DFT results

high quartz (O2Si), uniaxial [0001] strain of -2.4%
functional: non-SCC DFTB (tight binding)
atomic volume: 13.0 A^3/atom
lab value: unstrained O2Si (P6222): volume 13.23 Å³/atom (diffraction)

Hg2S7Zn5 (space group I-4m2), -3% (001) biaxial strain
functional: PET-MAD-S 1.6+D3(BJ) (machine-learned potential)
atomic volume: 20.4 A^3/atom

C4OZr5 (space group Immm)
functional: OFR2
atomic volume: 12.8 A^3/atom

SnS (space group P21/m), +1.5% biaxial strain in the (010) plane
functional: r2SCAN
atomic volume: 25.7 A^3/atom
lab value: unstrained SnS (Pnma): volume 24.19 Å³/atom (diffraction)

tetragonal zircon BiVO4 (space group I41/amd), -1.6% biaxial strain in the (100) plane
functional: HSE06
atomic volume: 14.0 A^3/atom
lab value: unstrained BiVO4 (I41/amd): volume 14.63 Å³/atom (diffraction)

Cu3In2Pd3SbSn (space group Pm), +1.5% (001) biaxial strain
functional: SevenNet-0 (machine-learned potential)
atomic volume: 18.6 A^3/atom

Si5Ge4Sn (space group Imm2), +1.2% uniaxial strain along [001]
functional: GFN1-xTB (tight binding)
atomic volume: 23.8 A^3/atom

Sn3CuPd2 (space group R-3c)
functional: PBEsol
atomic volume: 19.3 A^3/atom